Calculated properties

Crystal & Symmetry & System & experiment & Theory & Remark & Result \\
\hline
WCrSe₄ & P-6m2, #187 & bromine replacing selenium (next to 3 W), 1 out of 16 & - & DFT-HSE06 & doubtful: the moment doesn't fit the electron count, so bands are partly filled on this k-mesh & calculated energy separation between the highest filled and lowest empty states 0.000 eV; total magnetization of the cell 3.5 μB; maximum atom-resolved spin moment 2.833 μB \\
ScCu₂AlO₄ & C2/m, #12 & - & - & MACE-MPA-0+D3(BJ) (machine-learned potential) & - & E_form -2.32 eV per atom \\
AuSn₂ & Fm-3m, #225 & (111) slab, 15.4 Å thick layer & bulk AuSn2 (Pbca): band gap = 0 eV (a metal, no gap) & DFT-PBEsol & - & calculated Eg 0.00 eV \\
BN & P-6m2, #187 & sulfur replacing nitrogen (site 1 of 2), 1 out of 18 & undoped BN (P-6m2): optical gap = 6.04 eV (deep-UV cryogenic micro-photoluminescence of the exciton) & rev-vdW-DF2 & doubtful: the cell's symmetry or starting geometry may have kept it from a lower structure & calculated widest gap in the density of states around EF 3.574 eV; calculated energy separation between the highest filled and lowest empty states 0.000 eV \\
Fe₂PtNi₃ & P4/mmm, #123 & - & - & MACE-MPA-0 (machine-learned potential) & - & elastic constant C44 110.2 GPa; ν (Hill average) 0.322; polycrystalline longitudinal sound velocity 5.236 km/s; polycrystalline transverse sound velocity 2.685 km/s; Debye temperature from elastic constants 388.4 K \\
TiZr₂N₃ & P-3m1, #164 & - & - & DFT-PBE & - & calculated Eg 0.00 eV \\
ordered WSe₁.₂₅Te₀.₇₅ & P3m1, #156 & - & - & MACE-MPA-0+D3(BJ) (machine-learned potential) & - & E_form -0.38 eV per atom \\
B₆P & R-3m, #166 & - & band gap = 3.35 eV & DFT-PBE & - & calculated widest gap in the density of states around EF 2.482 eV; calculated energy separation between the highest filled and lowest empty states 2.482 eV \\